Calculated properties

tetragonal lithium manganese arsenate in I-4, No. 82, (100) slab, d_slab = 10.0 Å | PBE | maximum site-projected spin moment: 4.420 Bohr magnetons
tetragonal Rb₂ClI in P4/mmm, No. 123, S on the Cl site, site fraction 1/8 | PBEsol (remark: doubtful) | maximum site-projected spin moment: 0.390 Bohr magnetons
orthorhombic Cu₂MnGeS₄ in Pmn2₁, No. 31 | HSEsol | maximum site-projected spin moment: 4.435 Bohr magnetons; vs experiment: ordered moment 4.3 μB (for Mn, neutron diffraction)
rhombohedral CoO₈I₂ in R-3, No. 148, 2D form, 2L | rev-vdW-DF2 | maximum site-projected spin moment: 0.074 Bohr magnetons
trigonal GaAlN₂ in P3m1, No. 156, neutral missing Ga atom, periodic cell with 36 atoms | revPBE+D3 | maximum site-projected spin moment: 0.220 Bohr magnetons
orthorhombic Zr₃Hf₃N₈ in Imm2, No. 44, neutral missing Hf atom (6-fold site), periodic cell with 28 atoms | r²SCAN | maximum site-projected spin moment: 0.461 Bohr magnetons
monoclinic HZO in P2₁/m, No. 11, neutral missing Hf atom, periodic cell with 24 atoms | PBE | maximum site-projected spin moment: 0.588 Bohr magnetons
tetragonal Li₆VBr₄Cl₄ in I4/mmm, No. 139 | PBEsol | maximum site-projected spin moment: 2.490 Bohr magnetons
orthorhombic InCr₃O₄Cl₄ in Pmm2, No. 25, 2D form, 2L | rVV10 | maximum site-projected spin moment: 2.421 Bohr magnetons
trigonal Ca₂AsCl in P3m1, No. 156, Ag on the Ca site (6-fold site), biaxially strained by +1.5% in the ordered crystal's own (0001) plane, 1 out of 18 | PBE | maximum site-projected spin moment: 0.166 Bohr magnetons
tetragonal Cr₂SeTe in P4mm, No. 99, 2D form, 1 layer thick | rev-vdW-DF2 | maximum site-projected spin moment: 0.347 Bohr magnetons
CdCl2-type cobalt chloride, 2D form, 1 layer thick | PBEsol0 | maximum site-projected spin moment: 2.682 Bohr magnetons
spinel cobalt chromite in Fd-3m, No. 227 | PBE (remark: not the ground state) | maximum site-projected spin moment: 2.887 Bohr magnetons
rhombohedral copper chromium disulfide in R3m, No. 160 | PBEsol | maximum site-projected spin moment: 2.578 Bohr magnetons; vs experiment: ordered moment 2.37 μB (for Cr, by neutron diffraction)
orthorhombic WV₃O₈ in Pmm2, No. 25 | HSEsol | maximum site-projected spin moment: 1.626 Bohr magnetons
α-TiCl3 in R-3 | LDA | maximum site-projected spin moment: 0.721 Bohr magnetons
tolbachite (copper(II) chloride), 2D form, 1 layer thick | PBE+D3(BJ) | maximum site-projected spin moment: 0.518 Bohr magnetons
triclinic Ti₃VO₈ in P1, No. 1 | r²SCAN | maximum site-projected spin moment: 0.732 Bohr magnetons
rhombohedral MnSbS₃ in R-3, No. 148 | HSE03 | maximum site-projected spin moment: 3.553 Bohr magnetons
monoclinic NbSbO₅ in Cc, No. 9, neutral missing Nb atom, periodic cell with 28 atoms | PBE (remark: doubtful) | maximum site-projected spin moment: 1.201 Bohr magnetons
cubic Ba₂ZrTiO₆ in Fm-3m, No. 225, neutral Zr interstitial, periodic cell with 30 atoms | r²SCAN | maximum site-projected spin moment: 0.373 Bohr magnetons
rhombohedral GdYSb₂ in R-3m, No. 166, (11-20) slab, d_slab = 4.4 Å | r2SCAN+D3(BJ) | maximum site-projected spin moment: 7.082 Bohr magnetons
ferroelectric lithium tantalate in R3c, No. 161, neutral Ta antisite on the Li site, periodic cell with 40 atoms | PBEsol (remark: doubtful) | maximum site-projected spin moment: 0.677 Bohr magnetons
monoclinic HfVO₄ in P2₁, No. 4, (001) slab, d_slab = 9.9 Å | r²SCAN | maximum site-projected spin moment: 0.903 Bohr magnetons
trigonal Mg₁₂Zn₁₂S₁₁ClSe₁₂ in P3m1, No. 156 | PBE (remark: doubtful) | maximum site-projected spin moment: 0.018 Bohr magnetons
orthorhombic La₄CuNiO₈ in Cmmm, No. 65 | WC | maximum site-projected spin moment: 0.414 Bohr magnetons
tetragonal KMnBi in P4/nmm, No. 129 | PBEsol | maximum site-projected spin moment: 3.855 Bohr magnetons; vs experiment: ordered moment 4.5 μB (powder, for Mn, 8.5 K, neutron diffraction)
Hf3VO8 in C2/m | r²SCAN | maximum site-projected spin moment: 0.982 Bohr magnetons
Na4Ni2AlGaF14 in C2/m | optB88-vdW (remark: not the ground state) | maximum site-projected spin moment: 1.691 Bohr magnetons
manganese titanate-II | r²SCAN | maximum site-projected spin moment: 4.356 Bohr magnetons; vs experiment: ordered moment 3.9 μB (for Mn, at 2 K, by neutron diffraction)
BaFe2OS2 in Pmmn, (100) surface, 3.8 Å film | PBEsol | maximum site-projected spin moment: 2.307 Bohr magnetons
rhombohedral zirconium nitride iodide in R-3m, No. 166, neutral missing Zr atom, periodic cell with 24 atoms | r²SCAN | maximum site-projected spin moment: 0.504 Bohr magnetons